Calculated properties

CsNi₂F₆ (cesium nickel fluoride) (Fd-3m, #227)
functional: r2SCAN+U
remark: may be too low, without LO-TO splitting
highest phonon frequency ω_max: 529 1/cm

PdSiS3 (C2/m), at 600 K
functional: r2SCAN+rVV10
50% quantile of the κ_L-weighted phonon frequency distribution for a 100 nm grain size: 82 1/cm
90% quantile of the κ_L-weighted phonon frequency distribution for a 100 nm grain size: 196 1/cm

B₆Ba₃O₁₆Si₂ (P-1, #2), T/K = 600
functional: r²SCAN
κ_lat (a axis): 2.6 W m-1 K-1
b-direction phonon thermal conductivity k_ph: 1.2 W m-1 K-1
phonon thermal conductivity parallel to c: 2.6 W m-1 K-1

CuCoV₄O₁₂ (copper cobalt vanadium oxide) (P1, #1)
functional: r2SCAN+U
mean vibrational wavenumber of the Cu sublattice: 179 1/cm
mean vibrational wavenumber of the Co sublattice: 192 1/cm
mean vibrational wavenumber of the V sublattice: 401 1/cm
mean vibrational wavenumber of the O sublattice: 427 1/cm

Bi₂MoO₆ (bismuth molybdenum oxide) (P4₂/mnm, #136)
functional: r²SCAN
remark: has imaginary modes; without LO-TO splitting
top zone-centre optical mode: 761 1/cm
experiment: Bi2MoO6 (gamma, Pca21): highest zone-centre phonon = 853 cm⁻¹ (powder, Raman)

NiAs-type AsTi
functional: r²SCAN
remark: without LO-TO splitting
top zone-centre optical mode: 272 1/cm

Ca4Mg[B4O6(OH)6](CO3)2 (C2/m), holes
functional: r2SCAN+SOC
remark: The holes are so heavy that they may hop rather than move in bands, which the calculation assumes
S at carrier concentration 1e+18 cm⁻³ and T = 600 K: 754 μV K⁻¹
S at carrier concentration 1e+19 cm⁻³ and T = 600 K: 556 μV K⁻¹
S at carrier concentration 1e+20 cm⁻³ and T = 600 K: 357 μV K⁻¹
S at carrier concentration 1e+21 cm⁻³ and T = 600 K: 160 μV K⁻¹

La₂FeAlO₆ (lanthanum iron aluminum oxide) (R-3, #148)
functional: r2SCAN+U
mean vibrational wavenumber of the La sublattice: 129 1/cm
mean vibrational wavenumber of the Fe sublattice: 268 1/cm
mean vibrational wavenumber of the Al sublattice: 417 1/cm
mean vibrational wavenumber of the O sublattice: 405 1/cm

tetragonal Fe2B (I4/mcm)
functional: r²SCAN
incompressibility: 230 GPa
experiment: bulk modulus = 235 GPa (powder, X-ray diffraction in a diamond anvil cell)

Cd2Sn2Sb3As (C2), at 300 K
functional: r2SCAN+rVV10
median MFP of heat-carrying phonons: 160 nm
median speed of heat-carrying phonons: 1.9 km s⁻¹
median heat-carrier lifetime: 79 ps

Ag₂MgS₄Si (I-42m, #121), p-type carriers
functional: HSE06+SOC
S at carrier concentration 1e+18 cm⁻³ and T = 900 K: 768 μV K⁻¹
S at carrier concentration 1e+19 cm⁻³ and T = 900 K: 570 μV K⁻¹
S at carrier concentration 1e+20 cm⁻³ and T = 900 K: 373 μV K⁻¹
S at carrier concentration 1e+21 cm⁻³ and T = 900 K: 188 μV K⁻¹

PbO (lead oxide) (Aem2, #39)
functional: r2SCAN+rVV10 and r2SCAN
Raman shift of the strongest line: 137 1/cm
percentage of the total Raman spectral area in the strongest line: 44
Raman scattering efficiency of the most intense mode: 1400 ×10⁻⁹ per cm per sr
sum of the scattering efficiencies of all Raman lines: 3100 ×10⁻⁹ per cm per sr
average electronic dielectric constant: 6.74

spinel MgSc₂Se₄ (Fd-3m, #227)
functional: r²SCAN
Mg root mean square displacement (1D RMSD) at 298 K: 0.108 Å
Sc root mean square displacement (1D RMSD) at 298 K: 0.103 Å
Se root mean square displacement (1D RMSD) at 298 K: 0.099 Å

DyAsS (Pnma)
functional: r2SCAN+SOC
remark: The undoped crystal's own electrons and holes change the coefficient by 10 μV/K or more up to 10¹⁹ per cm³ at 300 K, up to 10¹⁹ at 600 K and up to 10²⁰ at 900 K, and the second set's often at heavier doping and lower temperature too. Those values, of which some even have their sign reversed, hang on the gap, and on giving electrons and holes the same relaxation time. r2SCAN usually makes a gap too narrow. In the DFT code and without spin-orbit coupling, HSE06 gives these bands a gap of 0.03 eV
intrinsic σ/τ along the a axis at 300 K: 0.041 ×10¹⁸ per Ω m s
intrinsic σ/τ along the a axis at 600 K: 0.18 ×10¹⁸ per Ω m s
intrinsic σ/τ along the a axis at 900 K: 0.40 ×10¹⁸ per Ω m s
undoped conductivity σ along lattice vector b divided by scattering time τ at 300 K: 4.8 ×10¹⁸ per Ω m s
undoped conductivity σ along lattice vector b divided by scattering time τ at 600 K: 20 ×10¹⁸ per Ω m s
undoped conductivity σ along lattice vector b divided by scattering time τ at 900 K: 37 ×10¹⁸ per Ω m s

LaCuO₃ (lanthanum copper oxide) (Ama2, #40), T/K = 300
functional: r²SCAN
lattice thermal conductivity (k_L): 9.9 W m-1 K-1
κ_L (isotopically pure): 9.9 W m-1 K-1
lattice thermal conductivity κ_L for 100 nm grains: 5.3 W m-1 K-1
lattice contribution to the thermal diffusivity: 4.2 mm²/s
isochoric heat capacity per unit volume: 2.36 MJ/(m³ K)
heat-capacity-weighted anharmonic phonon linewidth as a percentage of frequency: 1.6

B₃O₆Tb (Pbcn, #60), T/K = 600
functional: r²SCAN
50% quantile of the κ_L-weighted phonon frequency distribution for a 100 nm grain size: 112 1/cm
90% quantile of the κ_L-weighted phonon frequency distribution for a 100 nm grain size: 854 1/cm

Ba₃Nb₂MoO₉ (barium niobium molybdenum oxide) (P-3m1, #164)
functional: r2SCAN+U
Ba root mean square displacement (1D RMSD) at 0 K: 0.036 Å
Nb root mean square displacement (1D RMSD) at 0 K: 0.030 Å
Mo root mean square displacement (1D RMSD) at 0 K: 0.030 Å
O root mean square displacement (1D RMSD) at 0 K: 0.057 Å

Zr2Te (Pnma)
functional: r²SCAN
highest phonon frequency ω_max: 233 1/cm
average phonon wavenumber: 147 1/cm
Debye temperature from the first moment of the phonon density of states: 282 K
largest phonon band gap: 0 1/cm
E_ZPE: 27.3 meV/atom
specific isochoric heat capacity c_v at T = 298 K: 0.231 J/(g K)

ClCoO₃Sr₂ (P2₁/m, #11)
functional: r2SCAN+U
minimum cobalt–oxygen bond distance d_min: 1.85 Å
minimum strontium–oxygen bond distance d_min: 2.47 Å
minimum strontium–chlorine bond distance d_min: 3.00 Å

CuO₈P₂Te (P2₁/m, #11)
functional: HSE06
optical dielectric constant: 3.32
refractive index: 1.82
linear birefringence: 0.198
below-gap reflectance: 0.085
α_el: 15.8 Å³ per formula unit

NbBO4 (I41/amd)
functional: r²SCAN
remark: without LO-TO splitting
top zone-centre optical mode: 986 1/cm

La2ZrSe5 (Pnma)
functional: r2SCAN+rVV10
root-mean-square displacement of selenium atoms along a at 298 K: 0.098 Å
rms vibrational amplitude of Se in the b direction at 298 K: 0.085 Å
u_rms of Se along c at 298 K: 0.087 Å

intermetallic TaV₄W (F-43m, #216)
functional: r²SCAN
phonon energy at 50% accumulation of the 77 K electrical resistivity: 16 meV

PdRuF₆ (palladium ruthenium fluoride) (R-3, #148)
functional: r²SCAN
remark: without LO-TO splitting
top zone-centre optical mode: 573 1/cm

NaClO3 (P213), holes
functional: r2SCAN+SOC
remark: The holes are so heavy that they may hop rather than move in bands, which the calculation assumes
S at carrier concentration 1e+18 cm⁻³ and T = 900 K: 853 μV K⁻¹
S at carrier concentration 1e+19 cm⁻³ and T = 900 K: 654 μV K⁻¹
S at carrier concentration 1e+20 cm⁻³ and T = 900 K: 456 μV K⁻¹
S at carrier concentration 1e+21 cm⁻³ and T = 900 K: 255 μV K⁻¹

Mn3TiSe6 (R3)
functional: r²SCAN
highest phonon frequency ω_max: 232 1/cm
average phonon wavenumber: 141 1/cm
Debye temperature from the first moment of the phonon density of states: 270 K
largest phonon band gap: 0 1/cm
E_ZPE: 26.2 meV/atom
specific isochoric heat capacity c_v at T = 298 K: 0.348 J/(g K)

Cu₂GeMgTe₄ (I-42m, #121)
functional: r2SCAN+rVV10
E_above_hull: 31 meV/atom
cohesive energy per atom: 3.33 eV atom⁻¹
crystal density: 5.44 g/cc
E_form (SOC): -0.303 eV atom⁻¹

gray antimony (Sb)
functional: r2SCAN+rVV10
average self-force constant of Sb: 86 N/m

P₃SbSr₆ (P2₁/m, #11), electron transport
functional: r2SCAN+SOC
remark: The undoped crystal's own electrons and holes change the coefficient by 10 μV/K or more up to 10¹⁸ per cm³ at 900 K, and the second set's often at heavier doping and lower temperature too. Those values hang on the gap, and on giving electrons and holes the same relaxation time. r2SCAN usually makes a gap too narrow. HSE06 gives these bands a gap of 1.28 eV
S at carrier concentration 1e+18 cm⁻³ and T = 300 K: -442 μV K⁻¹
S at carrier concentration 1e+19 cm⁻³ and T = 300 K: -272 μV K⁻¹
S at carrier concentration 1e+20 cm⁻³ and T = 300 K: -176 μV K⁻¹
S at carrier concentration 1e+21 cm⁻³ and T = 300 K: -68 μV K⁻¹

B₂ClO₄Pr (P-1, #2)
functional: r²SCAN
mean vibrational wavenumber of the Pr sublattice: 127 1/cm
mean vibrational wavenumber of the B sublattice: 910 1/cm
mean vibrational wavenumber of the O sublattice: 539 1/cm
mean vibrational wavenumber of the Cl sublattice: 159 1/cm

F₂OTe (P2₁, #4)
functional: r2SCAN and r2SCAN+rVV10
remark: signs depend on the cell's orientation
EO coefficient r32: 10.7 pm/V
EO coefficient r12: 5.85 pm/V
EO coefficient r52: -3.75 pm/V
EO coefficient r43: 2.00 pm/V
EO coefficient r22: 1.53 pm/V
EO coefficient r63: -0.95 pm/V

InAlSe₃ (indium aluminum selenide) (Cmc2₁, #36), T/K = 600
functional: r2SCAN+rVV10
50% quantile of the κ_L-weighted phonon frequency distribution for a 100 nm grain size: 37 1/cm
90% quantile of the κ_L-weighted phonon frequency distribution for a 100 nm grain size: 110 1/cm